Computed values

PET-OMat-S (machine-learned potential) run on BaCuGa2 (space group R-3m, #166) (remark: without LO-TO splitting) finished: highest zone-center phonon frequency = 179 cm-1
r²SCAN run on GeGa2O4 (space group Ama2, #40), -2% biaxial strain in the (010) plane (remark: without LO-TO splitting) finished: highest zone-center phonon frequency = 868 cm-1
r²SCAN run on Cu3Sc3SiSe8 (space group P-4, #81), -2.4% biaxial strain in the (001) plane (remark: without LO-TO splitting) finished: highest zone-center phonon frequency = 404 cm-1
PBEsol+U+SOC run on ordered HgS0.25Se0.5Te0.25 (space group P-4m2, #115), on the lattice of Cd4SSe2Te (remark: without LO-TO splitting) finished: highest zone-center phonon frequency = 229 cm-1
AM05 run on NiAs-type AlAs (space group P63/mmc), -1% uniaxial strain along [0001] (remark: without LO-TO splitting) finished: highest zone-center phonon frequency = 406 cm-1; vs experiment: unstrained AlAs (zinc blende, F-43m): highest zone-centre phonon 363 cm⁻¹ (Raman)
PET-OMat-S (machine-learned potential) run on MgCd2Se2Te (space group Imm2) (remark: without LO-TO splitting) finished: highest zone-center phonon frequency = 264 cm-1
PET-MAD-S 1.6+D3(BJ) (machine-learned potential) run on Zn4S2SeTe (space group Pm) (remark: without LO-TO splitting) finished: highest zone-center phonon frequency = 313 cm-1
LDA run on 1T-PdTe2 (remark: without LO-TO splitting) finished: highest zone-center phonon frequency = 190 cm-1
GGA-PBEsol run on Au2ZnSnSe3S (space group Cm, #8) (remark: without LO-TO splitting) finished: highest zone-center phonon frequency = 301 cm-1
r²SCAN run on NbNi2Si3 (space group P-4m2), on the lattice of VNi2Si3 (remark: without LO-TO splitting) finished: highest zone-center phonon frequency = 424 cm-1
r²SCAN+rVV10 run on ordered Ti0.5Hf0.5S1.5Se0.5 (space group P3m1, #156) (remark: without LO-TO splitting) finished: highest zone-center phonon frequency = 350 cm-1
r²SCAN run on NaAgYInI6 (space group R3), -1% biaxial strain in the (0001) plane (remark: without LO-TO splitting) finished: highest zone-center phonon frequency = 160 cm-1
HSE06+D3(BJ) run on H3BOF4 (space group P-1, #2), at 4.5 GPa (remark: without LO-TO splitting) finished: highest zone-center phonon frequency = 3341 cm-1
PET-MAD-S 1.6 (machine-learned potential) run on L12 ZrRh3 (space group Pm-3m), +1.2% biaxial strain in the (111) plane (remark: without LO-TO splitting) finished: highest zone-center phonon frequency = 203 cm-1
MACE-MPA-0 (machine-learned potential) run on CaCu2C2 (space group Fddd, #70) (remark: without LO-TO splitting) finished: highest zone-center phonon frequency = 542 cm-1
PET-MAD-S 1.6 (machine-learned potential) run on ordered Ga0.2In0.8As (space group Cm, #8) (remark: without LO-TO splitting) finished: highest zone-center phonon frequency = 236 cm-1; vs experiment: Ga0.2In0.8As (alloy, F-43m): highest zone-centre phonon 250 cm⁻¹ (far-infrared reflectivity)
r²SCAN run on LaPt2Ge2 (space group I4/mmm, #139) (remark: without LO-TO splitting) finished: highest zone-center phonon frequency = 219 cm-1
HSE06 run on Hf2N2O (space group I4/mmm, #139) (remark: without LO-TO splitting) finished: highest zone-center phonon frequency = 802 cm-1
GGA-PBEsol run on Ti2Ru3PtAl2 (space group P4/mmm, #123) (remark: without LO-TO splitting) finished: highest zone-center phonon frequency = 394 cm-1
GGA-PBEsol run on InGaAl2N3Sb (space group Pm, #6), on the lattice of InGaAl2N3As (remark: without LO-TO splitting) finished: highest zone-center phonon frequency = 627 cm-1
N12 run on KNbF6 (space group Fm-3m, #225) (remark: without LO-TO splitting) finished: highest zone-center phonon frequency = 677 cm-1
HSE06 run on ZnIn4P4Se (space group R3m, #160) (remark: without LO-TO splitting) finished: highest zone-center phonon frequency = 355 cm-1
GGA-PBEsol run on Fe3CoSn8 (space group P422) (remark: doubtful; without LO-TO splitting) finished: highest zone-center phonon frequency = 208 cm-1
GGA-PBEsol run on Cu2ZnGeS3Te (space group Cm), +1.5% shear strain between [001] and [010] (remark: without LO-TO splitting) finished: highest zone-center phonon frequency = 348 cm-1